Computed values

Crystal  Space group  Case  Method  Result  measured
MgCd2SeSTe  Cm, #8  +2% (001) biaxial strain  LDA  calculated smallest valence-to-conduction band gap at the same k-point 0.831 eV  -
InGaAl2N4  I-4, #82  -1.5% (001) biaxial strain  r²SCAN  calculated smallest valence-to-conduction band gap at the same k-point 2.619 eV  -
Ag6N2O6SeS  R3, #146  -  PBEsol  calculated smallest valence-to-conduction band gap at the same k-point 1.118 eV  -
KTlPb2Cl6  R3, #146  -  r²SCAN  calculated smallest valence-to-conduction band gap at the same k-point 3.548 eV  -
Hf3Sn2SSe9  P3m1, #156  -  HSE06  calculated smallest valence-to-conduction band gap at the same k-point 1.723 eV  -
SnHg2ZnTe4  Pmm2  -  HSE06  calculated smallest valence-to-conduction band gap at the same k-point 1.273 eV; direction-averaged hole mass m_h (harmonic mean) 0.534 m0  -
half-Heusler ZrIrSb  -  -3.6% (001) biaxial strain  HSE06  calculated smallest valence-to-conduction band gap at the same k-point 2.522 eV  unstrained ZrIrSb (F-43m): smallest direct gap 1.9 eV (powder, diffuse reflectance)
tetragonal platinum monosulfide  -  uniaxially strained by +2% along [100]  evGW0@r2SCAN  calculated smallest valence-to-conduction band gap at the same k-point 1.461 eV  unstrained PtS (P42/mmc): optical gap 0.8 eV (298 K)